Computed values

Formula & Space group & Case & Theory & Remark & Volume [Å³/atom] & experiment \\
\hline
Ag1 Ta1 & P4/nmm, no. 129 & - & DFT-r2SCAN & - & 17.7 & - \\
zinc oxide (ZnO) & - & -1% uniaxial strain along [0001] & Tersoff (force field) & - & 11.8 & unstrained ZnO (P63mc): volume 11.90 Å³/atom (293 K, diffraction) \\
ordered Hf0.5Ti0.5S2 & P2_1/m, no. 11 & - & DFT-r2SCAN & - & 19.0 & - \\
copper antimony diselenide (CuSbSe2) & R3m, no. 160 & - & DFT (LDA) & - & 24.6 & - \\
dhcp Co & P63/mmc & - & vdW-DF-cx & - & 10.5 & Co (Fm-3m): volume 11.13 Å³/atom (diffraction) \\
Ti3SiO8 & C2/m & +0.8% biaxial strain in the (001) plane & rigid-ion Morse (force field) & - & 10.0 & - \\
HfSn3S8 & R-3m & - & PET-OMAD-S (machine-learned potential) & - & 22.8 & - \\
CoAgCu3 & Imm2 & -1% uniaxial strain along [010] & EAM (force field) & doubtful: it relaxed to a cell whose proportions differ from the given one's by over 8% & 13.1 & - \\
silicon carbide (SiC) & P3m1, no. 156 & - & DFT-PBE & - & 10.9 & SiC (24-layer polytype, R3m): volume 10.37 Å³/atom (diffraction) \\
CsCl-type CoTi & - & - & DFT-PBEsol & - & 12.8 & - \\
C3 Hf1 Ta1 W1 & P3m1, no. 156 & - & DFT-PBEsol & - & 11.1 & - \\
Co1 Fe1 N2 & P-4m2, no. 115 & +2.4% biaxial strain in the (001) plane & PET-OMat-S (machine-learned potential) & - & 9.6 & - \\
Cr2 Cu1 Ga1 Se6 & R3, no. 146 & -0.5% uniaxial strain along [0001] & MACE-MPA-0 (machine-learned potential) & - & 20.5 & - \\
Co3 Ge1 Si2 Ti3 & P-6, no. 174 & +2% biaxial strain in the (0001) plane & DFT-PBEsol & - & 13.0 & - \\
Hf1 Li2 O6 W1 & R3, no. 146 & -4.5% uniaxial strain along [0001] & SevenNet-0 (machine-learned potential) & - & 10.9 & - \\
Al2B2N3P & P-6m2 & - & DFT (LDA) & - & 12.5 & - \\